Computed values

C15 NdIr2; PET-OMat (a learned potential that was trained on PBE), at its own relaxed structure and not DFT's; formation energy -0.70 eV per atom; vs observed: formation enthalpy = -202.8 kJ/mol (powder, direct synthesis calorimetry)
cubic Laves phase GdPt2; r2SCAN+rVV10, corrected for spin-orbit coupling; formation energy -1.13 eV per atom; vs observed: formation enthalpy = -299.9 kJ/mol, or -1.036 eV/atom (powder, direct synthesis calorimetry)
1T-ZrS2 (P-3m1); r2SCAN meta-GGA; formation energy -1.80 eV per atom; vs observed: formation enthalpy = -135.3 kcal/mol (298 K)
fluorite-type LaH2 (Fm-3m); PET-OMATPES (a learned potential that was trained on r2SCAN), at its own relaxed structure and not DFT's; formation energy -0.75 eV per atom; vs observed: formation enthalpy = -49.6 kcal/mol (dissociation pressure)
α-V2O5 (Pmmn); HSEsol; formation energy -2.39 eV per atom; vs observed: formation enthalpy = -373 kcal/mol (298 K)
Rh2Si (Pnma); DFT (PBE); formation energy -0.72 eV per atom
Mg2Si (#225); BEEF-vdW; formation energy -0.13 eV per atom; vs observed: formation enthalpy = -0.2197 eV/atom (cubic)
CeAl2 (Fd-3m); BLYP; formation energy -0.48 eV per atom; vs observed: formation enthalpy = -39 kcal/mol (298 K)
delafossite CoPdO2 (R-3m); r2SCAN+D3; formation energy -1.08 eV per atom
spinel MnFe2O4; r2SCAN0; formation energy -2.13 eV per atom; vs observed: formation enthalpy = -1229 kJ/mol (298 K)
LaPdBi (#216); DFT-LDA; formation energy -1.00 eV per atom
rock-salt RbF; r2SCAN0; formation energy -2.90 eV per atom; vs observed: formation enthalpy = -557.7 kJ/mol (B1, 298.15 K)
B2 NiAl; DFT (PBEsol); formation energy -0.68 eV per atom; vs observed: formation enthalpy = -118.5 kJ/mol (β)
matlockite-type BaClF (#129); r2SCAN+D4; formation energy -3.68 eV per atom
α-BeO; PBE0; formation energy -2.87 eV per atom; vs observed: formation enthalpy = -611 kJ/mol (from combustion enthalpy of the element)
BaZnP2O7 (P-1); DFT-LDA; formation energy -2.73 eV per atom
DyVO4 (I41/amd); RPBE; formation energy -2.91 eV per atom
W5B21 (P63/m); HSE06+D3; formation energy -0.24 eV per atom
TeCl4 (#15); HSEsol; formation energy -0.65 eV per atom; vs observed: formation enthalpy = -323.8 kJ/mol (298.15 K)
CaSi2B2O8 (#62); PBE0; formation energy -2.89 eV per atom
demicheleite-(I) (BiSI) (Pnma); PBE0 (remark: it relaxed far from the starting structure); formation energy -0.45 eV per atom; vs observed: formation enthalpy = -121.7 kJ/mol (powder, 298 K, EMF of concentration cells)
Sm2Mn3Sb4S12 (#12); optB86b-vdW; formation energy -0.86 eV per atom
H4B2O4 (P21/c); r2SCAN0; formation energy -1.45 eV per atom; vs observed: H4B2O4 (phase not stated): formation enthalpy = -1.461 eV/atom (single crystal, 298.15 K, solution reaction calorimetry)
hexagonal WC (#187); PET-OMATPES (a learned potential that was trained on r2SCAN), at its own relaxed structure and not DFT's; formation energy -0.17 eV per atom; vs observed: formation enthalpy = -0.197 eV/atom (hexagonal, 298 K, error above 10%)
BaNd2CuO5 (#127); HSE06+D3; formation energy -2.80 eV per atom
1T-HfTe2 (#164); r2SCAN, corrected for spin-orbit coupling; formation energy -0.99 eV per atom
half-Heusler LuPtBi; DFT (PBE); formation energy -0.96 eV per atom
NaBH4 (P42/nmc); revPBE+D3; formation energy -0.34 eV per atom; vs observed: NaBH4 (Fm-3m): formation enthalpy = -188.6 kJ/mol (298 K)
Ba2SmInSe5 (Cmc21); AM05; formation energy -1.62 eV per atom
CsCl-type TlI (#221); vdW-DF3-opt2; formation energy -0.62 eV per atom; vs observed: TlI (Cmcm): formation enthalpy = -29.6 kcal/mol (single crystal, 298 K)
AgNbO3 (Pbcm); vdW-DF2; formation energy -2.19 eV per atom
type-I clathrate Ba4Au3Ge20; rev-vdW-DF2; formation energy -0.35 eV per atom